DFT results

| compound | space group | lab value | theory | remark | E$_{form}$ [eV/atom] |
|---|---|---|---|---|---|
| YAu2 | I4/mmm | formation enthalpy -253.8 kJ/mol (high-temperature direct synthesis calorimetry) | r2SCAN+SOC | doubtful: it includes the strain energy of another functional's geometry | -0.9 |